{"compound": "ScZr3Ga2", "space_group": "P-4m2", "method": "PBEsol", "remark": "without LO-TO splitting", "maximum zone-center phonon frequency (no LO-TO splitting) [1/cm]": 257}
{"compound": "BiSbSe2Te", "space_group": "P21/m", "method": "rVV10", "remark": "without LO-TO splitting", "maximum zone-center phonon frequency (no LO-TO splitting) [1/cm]": 170, "experiment": "BiSbSe2Te (alloy, R-3m): highest zone-centre phonon = 186.6 cm⁻¹ (5 K, Raman)"}
{"compound": "rhombohedral ScNbP2", "space_group": "R-3m", "system": "constrained to the ScZrP2 lattice", "method": "r²SCAN", "remark": "without LO-TO splitting", "maximum zone-center phonon frequency (no LO-TO splitting) [1/cm]": 343}
{"compound": "orthorhombic InGa2AlAs4", "space_group": "Pmm2", "system": "+0.8% (001) biaxial strain", "method": "PBEsol", "remark": "without LO-TO splitting", "maximum zone-center phonon frequency (no LO-TO splitting) [1/cm]": 359}
{"compound": "orthorhombic CoBiSe", "space_group": "Pmn21", "system": "constrained to the CoBiTe lattice", "method": "PBEsol", "remark": "without LO-TO splitting", "maximum zone-center phonon frequency (no LO-TO splitting) [1/cm]": 196}
{"compound": "tetragonal RhCuGa2", "space_group": "I-4m2", "system": "constrained to the CoCuGa2 lattice", "method": "r²SCAN", "remark": "without LO-TO splitting", "maximum zone-center phonon frequency (no LO-TO splitting) [1/cm]": 264}
{"compound": "orthorhombic Ti3Sn", "space_group": "Cmcm", "method": "PET-OMat-S (machine-learned potential)", "remark": "without LO-TO splitting", "maximum zone-center phonon frequency (no LO-TO splitting) [1/cm]": 265}
{"compound": "orthorhombic SnHf2SiO8", "space_group": "Cmmm", "method": "r²SCAN", "remark": "without LO-TO splitting", "maximum zone-center phonon frequency (no LO-TO splitting) [1/cm]": 832}
{"compound": "hexagonal Ni3Sn", "space_group": "P63/mmc", "system": "ε_[1-100] = +1.2%, uniaxial", "method": "r²SCAN", "remark": "without LO-TO splitting", "maximum zone-center phonon frequency (no LO-TO splitting) [1/cm]": 271}
{"compound": "orthorhombic In4AlPAs4", "space_group": "Imm2", "method": "r²SCAN", "remark": "without LO-TO splitting", "maximum zone-center phonon frequency (no LO-TO splitting) [1/cm]": 375}
{"compound": "cubic MgTiRuIr", "space_group": "F-43m", "system": "-2% (111) biaxial strain", "method": "PET-MAD-S 1.6 (machine-learned potential)", "remark": "without LO-TO splitting", "maximum zone-center phonon frequency (no LO-TO splitting) [1/cm]": 347}
{"compound": "rhombohedral Ga4AlPAs4", "space_group": "R3m", "system": "-1.5% (0001) biaxial strain", "method": "HSE06", "remark": "without LO-TO splitting", "maximum zone-center phonon frequency (no LO-TO splitting) [1/cm]": 445}
{"compound": "Si3GeSn2", "space_group": "I-4m2", "system": "+3% biaxial strain in the (001) plane", "method": "r²SCAN", "remark": "without LO-TO splitting", "maximum zone-center phonon frequency (no LO-TO splitting) [1/cm]": 356}
{"compound": "MgHgS2", "space_group": "R-3m", "method": "PBEsol+D3(BJ)", "remark": "without LO-TO splitting", "maximum zone-center phonon frequency (no LO-TO splitting) [1/cm]": 394}
{"compound": "monoclinic AlScN2", "space_group": "C2/m", "system": "-1.5% (100) biaxial strain", "method": "r²SCAN", "remark": "without LO-TO splitting", "maximum zone-center phonon frequency (no LO-TO splitting) [1/cm]": 807}
{"compound": "tetragonal CuAuIn2", "space_group": "P4/mmm", "system": "at a pressure of 10 GPa", "method": "PBEsol", "remark": "without LO-TO splitting", "maximum zone-center phonon frequency (no LO-TO splitting) [1/cm]": 225}